When hexagonal manganese monoselenide (P63/mmc, #194) (parallel spin alignment) is calculated with PBEsol+SOC, the net moment is 1.91 μB per atom. We ran r²SCAN+D3(BJ) on monoclinic CCl3F3Si (C2/m, #12) (at a pressure of 6 GPa) and found that its volume is 15.9 Å³ per atom. In the lab, CCl3F3Si (C2/m) at ambient pressure shows a volume of 21.24 Å³/atom (diffraction). When tetragonal Cs3Au2Cl3IBr (I-4m2, #119) is calculated with PBEsol, the volume is 36.6 Å³ per atom. When monoclinic Sc4SSe5 (C2/m, #12) is calculated with PBEsol, the volume is 22.7 Å³ per atom. When orthorhombic AlIn2Sb3 (Imm2, #44) (uniaxial [100] strain of -1%) is calculated with HSE06, the density of states within about 0.4 eV of the Fermi level is 0.288 states/eV per atom. We ran LDA on monoclinic Au2CdTe2 (P21/m, #11) and found that its density of states within about 0.2 eV of the Fermi level is 0.394 states/eV per atom. We ran r2SCAN on monoclinic NaHgSe (C2/m, #12) and found that its volume is 28.6 Å³ per atom. We ran HSE03 on PbCuPt2O6 (Cmmm) and found that its largest spin moment on one atom is 0.654 μB. We ran TM on AlB2-type titanium diboride (P6/mmm, #191) and found that its energy of formation is -1.14 eV per atom. Experiment gives it a formation enthalpy of -328 kJ/mol, or -1.13 eV/atom (298 K, calorimetry). We ran r2SCAN on orthorhombic Cd2HgZnSe4 (Imm2, #44) and found that its mean electron mass is 0.06 electron masses. When orthorhombic Sr3ZrTi2O9 (Cmmm, #65) (at a pressure of 6 GPa) is calculated with vdW-DF3-opt1, the hole mass (harmonic mean over directions) is 1.299 m_e. When tetragonal strontium acetylide is calculated with PBEsol, the volume is 18.5 Å³ per atom. When SrC2 (I4/mmm) is measured, the volume is 19.09 Å³/atom (diffraction).